First-principles data

CsCl-type FeAl, +1% uniaxial strain along [110] by r²SCAN+SOC => density of states within about 0.2 eV of the Fermi energy 1.052 states/eV per atom, maximum local spin moment 0.883 μB, maximum absolute site-resolved orbital moment m_orb 0.048 μB [lab value: unstrained FeAl (Pm-3m): ordered moment = 0 μB (for Fe)]
USiS (space group P4/nmm), +2.4% biaxial strain in the (001) plane by LDA (VWN) => density of states within about 0.2 eV of the Fermi energy 1.808 states/eV per atom, electron spin polarization in an energy window around EF 65.80 %, maximum local spin moment 1.451 μB
TaCu3 (space group Fm-3m) by mBEEF => density of states within about 0.2 eV of the Fermi energy 0.344 states/eV per atom, Fermi-surface average of vF 4.697 10⁵ m/s
Ir8Ge (space group I4/mmm), +2% biaxial strain in the (110) plane by DFT-PBEsol => density of states within about 0.2 eV of the Fermi energy 1.144 states/eV per atom, E_strain 12.51 meV atom⁻¹, average in-plane normal stress (+ tensile, − compressive) 7.137 GPa